Simulation summary

crystal & symmetry & case & method & volume [Å³/atom] & measured \\
\hline
TiNI & #129 & - & HSE06+D3(BJ) & 18.2 & TiNI (Pmmn): volume 20.68 Å³/atom (diffraction) \\
TaNb$_{2}$Mo$_{5}$ & #139 & -1% (001) biaxial strain & PET-OMat-S (machine-learned potential) & 16.4 & - \\
TlF & #129 & at 0.5 gigapascals & DFT (LDA) & 18.6 & TlF (P4/nmm) at ambient pressure: volume 21.91 Å³/atom (diffraction) \\
Sn2Si3C4Ge & P3m1 & - & DFT (r2SCAN) & 14.5 & - \\